{"compound": "In2CS", "space_group": "R3m", "method": "SevenNet-l3i5+D3(BJ) (machine-learned potential)", "remark": "without LO-TO splitting", "top optical phonon [cm-1]": 592}
{"compound": "ordered WS1.5Se0.5", "space_group": "P-3m1", "system": "+1.2% biaxial strain parallel to (0001)", "method": "GFN1-xTB (tight binding)", "remark": "without LO-TO splitting", "top optical phonon [cm-1]": 440}
{"compound": "L12 TiPd3", "method": "GGA-PBEsol", "remark": "without LO-TO splitting", "top optical phonon [cm-1]": 219}
{"compound": "cubic SrTiO3", "system": "+1.5% shear deformation between [110] and [001]", "method": "rigid-ion Morse (force field)", "remark": "without LO-TO splitting", "top optical phonon [cm-1]": 698, "experimental value": "unstrained SrTiO3 (cubic perovskite, Pm-3m): highest zone-centre phonon 546 cm⁻¹ (earlier experimental reports)"}
{"compound": "GeHfN2", "space_group": "R-3m", "method": "SevenNet-l3i5 (machine-learned potential)", "remark": "without LO-TO splitting", "top optical phonon [cm-1]": 507}
{"compound": "Cs2CuInI6", "space_group": "Fm-3m", "system": "P = 1 GPa", "method": "GGA-PBE", "remark": "without LO-TO splitting", "top optical phonon [cm-1]": 121}
{"compound": "SnSiO4", "space_group": "P63mc", "method": "GGA-PBE", "remark": "without LO-TO splitting", "top optical phonon [cm-1]": 1101}
{"compound": "SiGe", "space_group": "Pmm2", "system": "+2.4% biaxial strain in the (001) plane", "method": "GFN1-xTB (tight binding)", "remark": "without LO-TO splitting", "top optical phonon [cm-1]": 381, "experimental value": "Si0.5Ge0.5 (diamond-type random alloy, Fd-3m): highest zone-centre phonon 490 cm⁻¹ (film, 300 K, Raman scattering)"}
{"compound": "Pb2CrMoO8", "space_group": "I-4m2", "method": "MACE-MPA-0 (machine-learned potential)", "remark": "without LO-TO splitting", "top optical phonon [cm-1]": 874}
{"compound": "wurtzite CdS", "system": "+4.5% shear deformation between [11-20] and [0001]", "method": "MACE-MPA-0+D3(BJ) (machine-learned potential)", "remark": "without LO-TO splitting", "top optical phonon [cm-1]": 290, "experimental value": "CdS (F-43m): highest zone-centre phonon 246 cm⁻¹ (film, 4.1 nm, 100 K, in situ resonant Raman)"}
{"compound": "tetrataenite (NiFe)", "system": "P = 15 GPa", "method": "r²SCAN", "remark": "without LO-TO splitting", "top optical phonon [cm-1]": 346}
{"compound": "Os", "space_group": "P63/mmc", "method": "r²SCAN", "remark": "without LO-TO splitting", "top optical phonon [cm-1]": 219}
{"compound": "B2 TiRu", "space_group": "Pm-3m", "system": "+2.4% biaxial strain parallel to (111)", "method": "MACE-MPA-0 (machine-learned potential)", "remark": "without LO-TO splitting", "top optical phonon [cm-1]": 215}
{"compound": "Pb2MgS2Se", "space_group": "P3m1", "method": "PET-MAD-S 1.6 (machine-learned potential)", "remark": "without LO-TO splitting", "top optical phonon [cm-1]": 280}
{"compound": "TlGaS2", "space_group": "P3m1", "method": "MACE-MPA-0+D3(BJ) (machine-learned potential)", "remark": "without LO-TO splitting", "top optical phonon [cm-1]": 311}
{"compound": "SnO2", "space_group": "P42/nmc", "method": "GGA-PBE", "remark": "without LO-TO splitting", "top optical phonon [cm-1]": 685, "experimental value": "SnO2 (rutile, P42/mnm): highest zone-centre phonon 779.5 cm⁻¹ (powder, 80 K, Raman spectroscopy)"}
{"compound": "4H diamond (C)", "space_group": "P63/mmc", "method": "PET-MAD-S 1.6 (machine-learned potential)", "remark": "without LO-TO splitting", "top optical phonon [cm-1]": 1300, "experimental value": "C (diamond, Fd-3m): highest zone-centre phonon 1331 cm⁻¹ (Raman)"}
{"compound": "LiBaAs", "space_group": "P-6m2", "method": "RPBE", "remark": "without LO-TO splitting", "top optical phonon [cm-1]": 327}
{"compound": "AgCuCl2", "space_group": "P3m1", "system": "+1.2% biaxial strain in the (0001) plane", "method": "GFN1-xTB (tight binding)", "remark": "without LO-TO splitting", "top optical phonon [cm-1]": 257}
{"compound": "TaTiAl2", "space_group": "I4/mmm", "method": "GGA-PBEsol", "remark": "without LO-TO splitting", "top optical phonon [cm-1]": 324}
{"compound": "Al3PAs2", "space_group": "Imm2", "method": "GFN1-xTB (tight binding)", "remark": "without LO-TO splitting", "top optical phonon [cm-1]": 404}
{"compound": "CdCl2-type NiCl2", "space_group": "R-3m", "system": "+2% biaxial strain in the (0001) plane", "method": "rev-vdW-DF2", "remark": "without LO-TO splitting", "top optical phonon [cm-1]": 257}
{"compound": "Mg2PBr", "space_group": "P3m1", "system": "-1.2% biaxial strain parallel to (0001)", "method": "GGA-PBE", "remark": "without LO-TO splitting", "top optical phonon [cm-1]": 328}
{"compound": "SnCSi", "space_group": "P3m1", "method": "PET-OMAD-S (machine-learned potential)", "remark": "without LO-TO splitting", "top optical phonon [cm-1]": 823}